First-principles data

HSE predicts that CaNi (P63/mmc) has a V/N of 21.9 Å³/atom. HSE gives cubic BiC2InY6 (Fm-3m, cubic) a V/N of 23.5 Å³/atom. HSE predicts that tetragonal AlP (I4/m, tetragonal) (at 1 GPa) (remark: doubtful: the cell isn't fully relaxed) has a V/N of 16.7 Å³/atom. vdW-DF3-opt1 predicts that MgZnIn2F6 (Fm-3m) has a V/N of 13.6 Å³/atom. PET-OMat-S+D3(BJ) (machine-learned potential) gives Sb4O2S2TeSe (Cm) (-2% uniaxial strain along [010]) a V/N of 22.6 Å³/atom. GGA-PBEsol predicts that Hf5Ni3 (P4/mmm) has a V/N of 17.0 Å³/atom. PET-MAD-S 1.6 (machine-learned potential) predicts that tetragonal AsCs2Mg4Na2Sb3 (I4mm, tetragonal) has a V/N of 32.6 Å³/atom. HSE gives monoclinic As2Mg2O7 (C2/m, monoclinic) (at 15 GPa) a V/N of 10.6 Å³/atom. Experimentally, As2Mg2O7 (C2/m) at ambient pressure has a volume of 11.77 Å³/atom (diffraction). GGA-PBEsol gives monoclinic CdCu2GeSSe3 (Cm, monoclinic) (at 2 GPa) a V/N of 21.2 Å³/atom. PET-OMAD-S (machine-learned potential) gives GaAl5P5As (Cm) (+1% biaxial strain in the (001) plane) a V/N of 21.1 Å³/atom. HSEsol+SOC gives MoWO3 (R3c) a V/N of 10.2 Å³/atom. PET-MAD-S 1.6 (machine-learned potential) predicts that monoclinic CdLi2SeSnTe3 (Cm, monoclinic) has a V/N of 31.0 Å³/atom. r²SCAN predicts that tetragonal Al3As2CuTe2 (P-4m2, tetragonal) has a V/N of 25.0 Å³/atom. PET-OMat-S (machine-learned potential) predicts that ScF3 (Pm-3m) has a V/N of 16.8 Å³/atom. In experiments on it, the volume is 16.15 Å³/atom (300 K, diffraction). GFN1-xTB (tight binding) gives InGaN2 (R3m) (+2% biaxial strain in the (0001) plane) a V/N of 15.3 Å³/atom. BEEF-vdW predicts that tetragonal Pd5Si4Ti (P4/mmm, tetragonal) has a V/N of 14.8 Å³/atom.